NaAgNi$_2$V$_2$O$_8$ [P$\bar{1}$, triclinic] by r2SCAN+U+rVV10 -> formation energy from the elements -1.79 eV/atom
Co$_2$TiSi [P4/mmm, tetragonal] by DFT-r2SCAN -> formation energy from the elements -0.44 eV/atom [measured: Co2TiSi (Fm-3m): formation enthalpy = -245.6 kJ/mol (powder, 298 K, high-temperature direct synthesis calorimetry)]
TiV$_2$MoO$_{10}$ [P2$_1$, monoclinic] by r2SCAN+U -> formation energy from the elements -2.37 eV/atom
Mn$_2$Co [I4/mmm, tetragonal] by DFT-r2SCAN -> formation energy from the elements -0.23 eV/atom